Calculated properties

| compound | symmetry | case | measured | method | remark | result |
|---|---|---|---|---|---|---|
| ZrSn2O6 | P-31m | temperature: 300, mass of: Sn, mass: 72.6 | - | Boltzmann equation in r2SCAN, with Sn's mass set to 72.6 | - | wave-like tunneling fraction of the lattice thermal conductivity at 300 K from the Boltzmann transport equation in r2SCAN with the mass of one element altered 1.68 %; r2SCAN BTE 4ph share of heat-carrying phonon scattering at T = 300 K with mass substitution on one element 2.3 %; κ-weighted median phonon MFP at 300 K with mass substitution on one element (Boltzmann transport, r2SCAN meta-GGA) 63.4 nm; lattice thermal conductivity along the a axis at 300 K from the Boltzmann transport equation in r2SCAN with the atomic mass of one element changed 18.53 W m⁻¹ K⁻¹; b-axis lattice thermal conductivity at 300 K (BTE, r2SCAN) with the atomic mass of one element changed 18.53 W m⁻¹ K⁻¹; r²SCAN Boltzmann transport lattice thermal conductivity κ_lat along c at 300 K with an artificial mass for one element 17.64 W m⁻¹ K⁻¹ |
| Li2HgSiO4 | I-42m | - | - | HSE06 | - | total magnetic moment per atom 0.0 Bohr magnetons per atom |
| Er2GeO5 | P21/c | - | - | r²SCAN | - | bulk modulus K 133 GPa |
| Sr3Ta4O12 (411) | Im-3m | - | - | r²SCAN | - | surface formation energy 1.4 J m⁻² |
| Tc3Ru | Pm-3m | - | - | r²SCAN | - | total magnetic moment per atom 0.0 Bohr magnetons per atom |
| Sr3V3Sb2O14 | P-1 | - | - | r²SCAN | - | formation energy per atom -2.6 eV per atom |
| Ga3SiCN3 | Pm | - | - | r²SCAN | - | formation energy per atom -0.6 eV per atom |
| PbSn3O8 | Immm | - | - | r²SCAN | - | V/N 13 A^3/atom |
| Sr4MnTi3O12 | R-3m | - | - | r2SCAN+U with the gap of HSE06, with independent particles | - | extinction coefficient k of the film at 248 nm 1.03; real part of the film's complex refractive index at 248 nm 2.81 |
| GdRu3B2 | P6/mmm | (21-31) surface | - | r²SCAN | - | surface formation energy 2.3 J m⁻² |
| Cs3AgSe2 | R-3c | - | - | DD-r2SCANH with spin-orbit coupling | - | calculated electronic band gap 3.7 eV |
| cubic BaSnO3 | - | - | - | Meep, on r2SCAN with the gap of HSE06 | - | efficiency of one zone of a flat lens at a wavelength of 532 nm 29.5 % |
| Mg3In2Se6 | R3 | - | - | evGW0 | - | calculated electronic band gap 2.8 eV |
| BaLaGa3O7 | Cmm2 | - | - | r²SCAN | - | G 45 GPa; Young's modulus 117 GPa |
| chalcopyrite MgSnAs2 | I-42d | - | - | HSE06 with spin-orbit coupling where it matters, averaged at 300 K | - | avg. mh* at the HSE06 level 0.51 m₀ |
| Sc3PtAl3Si2 | P-62m | - | - | r²SCAN | - | crystallographic density Dx 5.04 g cm⁻³; energy above the lowest-energy combination of other phases -41 meV per atom; atomization energy per atom 5.14 eV per atom; DOS at the Fermi level 0.41 per eV per atom |
| Y2Ge2O7 | P43212 | - | - | HSE06 | - | calculated Eg^dir 5.83 eV |
| MgHfN2 | I41/amd | - | - | Boltzmann equation in r2SCAN | - | κL anisotropy (max/min) at 300 K from the r²SCAN phonon BTE 1.15; r2SCAN BTE phonon thermal conductivity κph in the direction of poorest heat conduction at 300 K 13.86 W m⁻¹ K⁻¹; ⟨Γ/ω⟩ (phonon BTE, r2SCAN, 300 K) 1.65 %; isotropic average of the lattice thermal conductivity at 300 K at the r2SCAN level 15.3 W m⁻¹ K⁻¹ |
| Sn6S5 (021) | C2/m | - | - | r2SCAN+rVV10 | - | electron work function 3.9 eV |
| B19 WIr (011) | - | - | - | r²SCAN | - | electron work function 4.7 eV |
| V5SiB2 | I4/mcm | - | - | PBEsol | - | total magnetic moment per atom 0.0 Bohr magnetons per atom |
| Li2CaSiO4 | I-42m | temperature: 300 | - | HSE06 | - | κL along the highest-κL direction (BTE, HSE06, 300 K) 7.39 W m⁻¹ K⁻¹; isotropic average of κl at 300 K in the absence of isotopic disorder (HSE06 Boltzmann transport calculation) 6.63 W m⁻¹ K⁻¹; fraction of the scattering of heat-carrying phonons arising from four-phonon (4ph) processes in an HSE06 Boltzmann transport calculation at 300 K 13.0 %; mean free path above which phonons carry half of the heat at 300 K (Boltzmann transport, HSE06) 18.6 nm; lattice thermal conductivity κa at 300 K (Boltzmann transport, HSE06 hybrid functional) 7.39 W m⁻¹ K⁻¹; HSE06 phonon thermal conductivity in the b direction at 300 K from Boltzmann transport theory 7.39 W m⁻¹ K⁻¹ |
| Sr2Rh4PtB4 | Fmmm | - | - | Meep, on r2SCAN | - | wire-grid ER (365 nm) 21.4 dB; wire grid polariser transmission at 365 nm 65 % |
| TiVGaN | P63mc | - | - | r²SCAN | - | crystallographic density Dx 6.16 g cm⁻³; energy above the lowest-energy combination of other phases 29 meV per atom; atomization energy per atom 5.34 eV per atom; DOS at the Fermi level 0.33 per eV per atom |
| Au2GaBS4 | I-4 | - | - | BSE on r2SCAN | - | B K-edge XLD 0.97 Mb |
| MgCdZn2Te4 | I-4 | - | - | TASK | - | calculated smallest vertical gap minus fundamental gap at the TASK level 0.00 eV |
| Ca8Ni | Fm-3m | - | - | r²SCAN | - | crystallographic density Dx 1.81 g cm⁻³; energy above the lowest-energy combination of other phases 14 meV per atom; atomization energy per atom 2.39 eV per atom; DOS at the Fermi level 0.93 per eV per atom |
| HfPdCuIn | F-43m | wavelength: 555, thickness: 200 | - | PBEsol | - | CIELAB b* 5; C*ab 8; solar-weighted absorptance of a planar surface 48 %; daylight transmittance at a film thickness of 200 nm 0.00 %; hyperbolic bandwidth 0.00 eV; reflectance contrast between polarisations at 555 nm 0 points |
| SrAl2S4 | Cccm | - | - | HSE06, with r2SCAN's spin-orbit correction | - | calculated energy gap of the photodiode's absorbing layer 4.99 eV |
| Sb8Te9 | R-3m | - | - | HSE06 with spin-orbit coupling | - | HSE06+SOC band gap 0.00 eV; signed inversion gap at the HSE06 level (positive if normal, negative if inverted) -0.05 eV |
| Pr3Co13B2 | P6/mmm | - | saturation moment per atom = 1.111 μB (5 K, saturation magnetisation) | r²SCAN | 4f moments left out; the magnetic order is undecided | total magnetic moment per atom 1.0 Bohr magnetons per atom |
| Al2Ge2O7 | C2/c | - | - | strained cells' stresses (r2SCAN) | - | longitudinal elastic constant supplied to AMSET 211 GPa |